Volume: calculated and measured

### CeIr5 (P6/mmm)
| source | value | notes |
|---|---|---|
| r2SCAN | 17.33 Å³/atom | calculated |
| PBEsol | 17.06 Å³/atom | calculated |
| PBE | 17.66 Å³/atom | calculated |
| measured | 17.43 Å³/atom | diffraction |

### LiYbP4O12 (C2/c)
| source | value | notes |
|---|---|---|
| r2SCAN | 12.11 Å³/atom | calculated |
| measured | 12.15 Å³/atom | 293 K, diffraction |

### C5H8N4O2 (Pca21)
| source | value | notes |
|---|---|---|
| r²SCAN+rVV10 | 8.89 Å³/atom | calculated |
| measured | 9.38 Å³/atom | 100 K, diffraction |

### B2 LuIr (Pm-3m)
| source | value | notes |
|---|---|---|
| PBE | 18.96 Å³/atom | calculated |
| PBEsol | 18.22 Å³/atom | calculated |
| HSE06 | 18.68 Å³/atom | calculated |
| measured | 18.50 Å³/atom | diffraction |
| measured | 18.46 Å³/atom | diffraction |

### hexagonal BiPO4 (P3121)
| source | value | notes |
|---|---|---|
| r²SCAN+rVV10 | 15.04 Å³/atom | calculated |
| HSE06 | 15.39 Å³/atom | calculated |
| PBE | 15.8 Å³/atom | calculated |
| measured | 15.08 Å³/atom | diffraction |

### Nb7B6C3 (Cmmm)
| source | value | notes |
|---|---|---|
| r2SCAN | 10.55 Å³/atom | calculated |
| PBE | 10.6 Å³/atom | calculated |
| measured | 10.53 Å³/atom | diffraction |

### Pd5Cu5B2 (F-43m)
| source | value | notes |
|---|---|---|
| r2SCAN | 12.12 Å³/atom | calculated |
| measured | 12.15 Å³/atom | 293 K, diffraction |

### beryl (Be3Al2Si6O18)
| source | value | notes |
|---|---|---|
| PBE0 | 11.66 Å³/atom | calculated |
| r2SCAN | 11.68 Å³/atom | calculated |
| PBE | 11.99 Å³/atom | calculated |
| measured | 11.64 Å³/atom | diffraction |
| measured | 11.63 Å³/atom | diffraction |